| compound | symmetry | method | mean atomic volume [Å³ per atom] | observed |
|---|---|---|---|---|
| TaPd₂Ga | P4/mmm | MACE-MPA-0 (machine-learned potential) | 15.6 | - |
| BaSrPBr | R3m | r2SCAN | 34.8 | - |
| TaNb₃As₂P₂ | Cm | HSE03+SOC | 16.5 | - |
| wurtzite BP | - | GFN1-xTB (tight binding) | 12.0 | BP (F-43m): volume = 11.77 Å³/atom (diffraction) |